First-principles data

compound & space group & system & functional & remark & highest optical phonon frequency at Γ [cm⁻¹] & observed \\
\hline
BiAsSe2Te & R3m & on the lattice of BiSbSe2Te & PET-OMAD-S+D3(BJ) (machine-learned potential) & without LO-TO splitting & 194 & - \\
TiSTe & P63mc & - & PBE+D3(BJ) & without LO-TO splitting & 369 & - \\
MoSeTe & P-6m2 & - & optB88-vdW & without LO-TO splitting & 319 & - \\
HgBr$_{2}$ (mercury(II) bromide) & P4$_{2}$/nmc & -3% (001) biaxial strain & rev-vdW-DF2 & without LO-TO splitting & 170 & - \\
L10 NiPt & P4/mmm & - & SevenNet-l3i5 (machine-learned potential) & without LO-TO splitting & 251 & - \\
AuTlTe2 & I-4m2 & -2.25% biaxial strain in the (001) plane & r2SCAN & without LO-TO splitting & 130 & - \\
rock-salt cesium chloride & - & - & PBEsol & without LO-TO splitting & 98 & CsCl (Pm-3m): highest zone-centre phonon = 101 cm⁻¹ (film, far-infrared transmission) \\
LaLuO$_{3}$ (lanthanum lutetium oxide) & P2$_{1}$/m & - & MACE-MPA-0 (machine-learned potential) & without LO-TO splitting & 529 & - \\
SnC (tin carbide) & P6$_{3}$mc & - & PET-OMAD-S (machine-learned potential) & without LO-TO splitting & 644 & - \\
ordered In$_{0.5}$Ga$_{0.5}$N & R-3m & under 16 GPa & MACE-MPA-0 (machine-learned potential) & without LO-TO splitting & 608 & - \\
KLiSe & P4/nmm & -0.8% uniaxial strain along [100] & PBE+D4 & without LO-TO splitting & 372 & - \\
NbO$_{8}$Ta$_{2}$W & P2/m & - & PET-MAD-S 1.6 (machine-learned potential) & without LO-TO splitting & 715 & - \\
AuGaZn & F-43m & - & LDA & without LO-TO splitting & 168 & - \\
HfTe$_{2}$ (hafnium ditelluride) & P-3m1 & - & PBE+D3(BJ) & without LO-TO splitting & 185 & - \\
Ag$_{2}$NbO$_{6}$Ta & R3 & - & MACE-MPA-0 (machine-learned potential) & without LO-TO splitting & 868 & - \\
tetragonal WSi2 & I4/mmm & -3.6% biaxial strain in the (001) plane, other dimensions held & PET-MAD-S 1.6 (machine-learned potential) & without LO-TO splitting & 482 & WSi2 (I4/mmm): highest zone-centre phonon = 450 cm⁻¹ (film, Raman scattering) \\